Calculated properties

| Formula | Symmetry | System | Functional | Result | lab value |
|---|---|---|---|---|---|
| Pt3Au | Pmmm | - | GGA-PBEsol | electronic density of states near the Fermi level (within about 0.2 eV) 1.425 states/eV per atom; average electron speed at the Fermi level 3.083 10⁵ m/s | - |
| Sr2CuO3 | Immm | C substituting for O (next to 2 Cu), 6.67% C | HSE | electronic density of states near the Fermi level (within about 0.4 eV) 0.146 states/eV per atom | - |
| (100)-oriented orthorhombic perovskite terbium cobaltate surface | - | 5.5 Å film | GGA-PBEsol | electronic density of states near the Fermi level (within about 0.2 eV) 1.378 states/eV per atom; spin polarization ratio near the Fermi energy -98.23 %; maximum atom-resolved spin moment 5.994 μ_B | - |
| hexagonal magnesium boronitride | - | - | r²SCAN | unit-cell parameter a 3.528 Å; c-axis length 16.01 Å | a = 3.545, c = 16.035 Å (diffraction) |